First-principles data

crystal; symmetry; case; method; remark; result; measured
chalcopyrite copper gallium selenide; I-42d, No. 122; (110) face, 6.0 Å film; PBE; -; ionization potential (IP) 5.3 eV; -
rhombohedral magnesium silicon nitride (MgSiN2); R-3m, No. 166; -; PBEsol; -; "lattice parameter along the a axis 2.831 angstrom; unit-cell edge length c 14.57 angstrom; mass density 3.959 g/cm^3; nearest-neighbor distance averaged over all atoms 1.985 angstrom; shortest interatomic contact 1.928 angstrom"; "a = 2.838, c = 14.558 Å (powder); MgSiN2 (Pna21): density = 3140 kg/m³ (ceramic, 300 K)"
triclinic CdZnMg6S8; P-1, No. 2; -; PBEsol; doubtful: it relaxed to a cell whose proportions differ from the given one's by over 8%; CBM effective mass 0.33 m_0; -
monoclinic GeSi5; P2/m, No. 10; -; PBEsol; -; "calculated maximum bandgap in the neighbourhood of the Fermi energy 0.394 eV; calculated electronic gap between occupied and empty levels 0.394 eV"; -